Computed values

According to PBE, PbSiGe2 (space group P3m1) has a cell volume per atom of 27.1 Å^3/atom.
According to vdW-DF-C09, Ru2PtNi2Si10 (space group R3m) has a cell volume per atom of 14.7 Å^3/atom.
According to r2SCAN, Ga2NP (space group P3m1) has a density of states N(E) averaged over approximately EF ± 0.4 eV of 0.151 states/eV per atom.
At the PBEsol level, cubic perovskite strontium titanate (+2% (001) biaxial strain) shows an average electron effective mass of 0.57 mₑ. Experimentally, SrTiO3 (Pm-3m) has an electron mass of 1.5 mₑ (a cyclotron mass, at a low temperature, by quantum oscillations, on electron-doped single crystals).
At the PBE level, V2ZrTi2N5 (space group Cm) shows a ρ of 6.043 g/cc, a mean nearest-neighbor separation of 2.052 angstrom, a cell length a of 9.591 angstrom, a lattice parameter b of 4.287 angstrom, a unit cell dimension c of 6.776 angstrom and a cell angle beta (conventional cell) of 134.9 deg.
At the LDA level, Ta3VO10 (space group Pm) (at 9 GPa) shows a calculated minimum direct energy gap of 1.841 eV.
At the PBE level, KBiZr2O6 (space group Pmm2) (P = 2.5 GPa) shows a cell volume per atom of 14.5 Å^3/atom.
At the PBEsol level, R8 germanium (-0.75% (11-20) biaxial strain) shows a density of states N(E) averaged over approximately EF ± 0.2 eV of 0.132 states/eV per atom, a total energy per atom referenced to zero strain of 0.988 meV/atom and a mean in-plane stress σ∥ (positive = tensile) of -0.995 GPa.
At the PET-OMat-S (machine-learned potential) level, CdHgTe2 (space group R3m) (+1.5% uniaxial strain along [0001]) shows a cell volume per atom of 37.0 Å^3/atom.
At the PET-OMat-S (machine-learned potential) level, LaAg (space group Pm-3m) shows a cell volume per atom of 28.2 Å^3/atom. Experiment gives it a volume of 26.58 Å³/atom (diffraction).
According to PBEsol, Zr3Mg (space group Pm-3n) has a cell volume per atom of 21.9 Å^3/atom.
According to PBEsol, anatase titanium dioxide (space group I4_1/amd) (remark: without LO-TO splitting) has a highest optical phonon frequency at Γ of 622 cm-1. When it is measured, the highest zone-centre phonon is 639 cm⁻¹ (anatase, powder, Raman).